We ran PBEsol on SiO2 in Pna21 and found that its average volume per atom is 15.1 Å3/atom. In the lab, SiO2 (P3121) shows a volume of 12.62 Å³/atom (diffraction). When Hf2ZrSSe5 in Cm is calculated with rev-vdW-DF2, the average volume per atom is 24.5 Å3/atom. When Ga8AlInAs10 in P-4 is calculated with PBEsol, the average volume per atom is 23.5 Å3/atom. When Zn4MgLi3Ca2Ba2 in Pm is calculated with SevenNet-0 (machine-learned potential), the average volume per atom is 26.4 Å3/atom. We ran r2SCAN on GeSnSSe in R3m (remark: doubtful: it relaxed to a cell whose proportions differ from the given one's by over 8%) and found that its average volume per atom is 24.8 Å3/atom. When Ru2Ir in Immm is calculated with r2SCAN, the average volume per atom is 13.7 Å3/atom. We ran MACE-MPA-0 (machine-learned potential) on CdSeO4 in Cmcm and found that its average volume per atom is 15.3 Å3/atom. When Al2Ga3InAs2N4 in Cm is calculated with PBE, the average volume per atom is 15.3 Å3/atom. We ran LDA on NbWS4 in Cm and found that its average volume per atom is 17.3 Å3/atom. When Al6In3Zn in P1 is calculated with PBEsol, the average volume per atom is 19.8 Å3/atom. We ran PBEsol on ZnGeO2 in Pm and found that its average volume per atom is 14.2 Å3/atom. When ordered Mg0.5Zn0.5O in P4/mmm is calculated with PBEsol, the average volume per atom is 9.8 Å3/atom.